ZnSnPAs [#25] | PBE | a-axis length: 4.122 Å | b lattice parameter: 4.132 Å | unit-cell parameter c: 5.805 Å
MnZnSe$_{2}$ [#160] | PBEsol (remark: not the ground state) | a-axis length: 4.045 Å | unit-cell parameter c: 19.86 Å
LiNaClBr [#160], under -1.5% of biaxial strain in the (0001) plane | PBE | a-axis length: 3.893 Å | unit-cell parameter c: 19.75 Å
Sn$_{2}$Si$_{2}$CGe$_{3}$ [#6], point defect Sb$_\text{Sn}$ (next to 2 C), 25% Sb | PBEsol | a-axis length: 5.492 Å | b lattice parameter: 4.017 Å | unit-cell parameter c: 7.753 Å | mean distance between the dopant and its 2 nearest neighbours: 2.320 Å | change in average atomic volume: 0.649 %
cubic BaF$_{2}$, point defect Cs$_\text{Ba}$, 25% Cs | PBE | a-axis length: 6.398 Å | mean distance between the dopant and its 8 nearest neighbours: 2.919 Å | change in average atomic volume: 6.307 %
Ti4Sb3 [I-43d] | PBEsol | a-axis length: 8.106 Å
wurtzite ZnO, point defect N$_\text{O}$, 1 in 18 | PBEsol | a-axis length: 3.222 Å | unit-cell parameter c: 5.233 Å | mean distance between the dopant and its 4 nearest neighbours: 1.925 Å | change in average atomic volume: -0.107 %
Sn2GeSeTe2 [P3m1] | PBE | a-axis length: 4.331 Å | unit-cell parameter c: 10.97 Å | crystal density: 6.003 g cm⁻³ | mean NN distance: 2.942 Å | separation of the closest pair of atoms: 2.890 Å
Ga$_{2}$PAs [#160], point defect Si$_\text{As}$ (site 1 of 2), 1 in 8 | PBEsol | a-axis length: 3.912 Å | unit-cell parameter c: 38.58 Å | mean distance between the dopant and its 4 nearest neighbours: 2.372 Å | change in average atomic volume: -0.261 %
SnSi4C5 [P3m1] | PBE | a-axis length: 3.199 Å | unit-cell parameter c: 13.15 Å
AgAl$_{5}$ [#12] | r2SCAN | a-axis length: 14.69 Å | b lattice parameter: 2.865 Å | unit-cell parameter c: 4.874 Å | crystal density: 4.157 g cm⁻³ | mean NN distance: 2.808 Å | conventional unit-cell parameter β: 109.0 deg
GeSiO4 [Cmmm], Al substituting for Ge, 1 in 4 | PBEsol | a-axis length: 6.042 Å | b lattice parameter: 6.146 Å | unit-cell parameter c: 2.775 Å | mean distance between the dopant and its 6 nearest neighbours: 1.880 Å | change in average atomic volume: -0.401 %
LaB$_{6}$ [#221], point defect Al$_\text{B}$, 4.17% Al | PBEsol | a-axis length: 4.206 Å | mean distance between the dopant and its 5 nearest neighbours: 2.000 Å | change in average atomic volume: 5.675 %
orthorhombic perovskite BaTiO$_{3}$ | PBE | a-axis length: 3.982 Å | b lattice parameter: 5.808 Å | unit-cell parameter c: 5.860 Å | crystal density: 5.714 g cm⁻³ | mean NN distance: 2.069 Å | average distance between Ba and its 12 nearest neighbours: 2.887 Å; vs measured: a = 3.984, b = 5.674, c = 5.692 Å (diffraction, on the paper's own axes); BaTiO3 (phase not stated): density = 6.017 g/cm³ (annealed commercial powder, X-ray diffraction)
Mo$_{3}$TlTe$_{3}$ [#176], point defect Se$_\text{Te}$, 16.7% Se | PBE | a-axis length: 9.669 Å | unit-cell parameter c: 4.592 Å | mean distance between the dopant and its 4 nearest neighbours: 2.675 Å | change in average atomic volume: -1.603 %
Pt$_{3}$Se$_{4}$Te$_{2}$ [#156], point defect S$_\text{Se}$ (site 1 of 4), 1 in 16 | PBE+D3(BJ) | a-axis length: 3.867 Å | unit-cell parameter c: 14.55 Å | mean distance between the dopant and its 3 nearest neighbours: 2.457 Å | change in average atomic volume: -0.584 %